Simulation summary

## intermetallic TiTa15Fe32Al16 (Im-3m)
DFT-r2SCAN results
atomic volume: 12.6 A^3/atom

## intermetallic Ni4Pd4CuCd (P4/mmm)
DFT-r2SCAN results
atomic volume: 13.3 A^3/atom

## scandium(III) fluoride (Pnma)
DFT-r2SCAN results
atomic volume: 10.6 A^3/atom
observed: ScF3 (Pm-3m): volume 16.15 Å³/atom (300 K, diffraction)

## Ta2Bi2O (tantalum bismuth oxide) (P1)
r2SCAN+rVV10 results
atomic volume: 22.8 A^3/atom

## Cu2Ga (P63/mmc), no spin
DFT-r2SCAN results
atomic volume: 12.6 A^3/atom

## AuSiNS (Pbca)
r2SCAN+rVV10 results
atomic volume: 16.1 A^3/atom

## Cu3VO5 (copper vanadium oxide) (P4/nmm)
r2SCAN+U results
atomic volume: 13.2 A^3/atom

## HfRu2Se6 (hafnium ruthenium selenide) (Pm)
r2SCAN+rVV10 results
atomic volume: 20.4 A^3/atom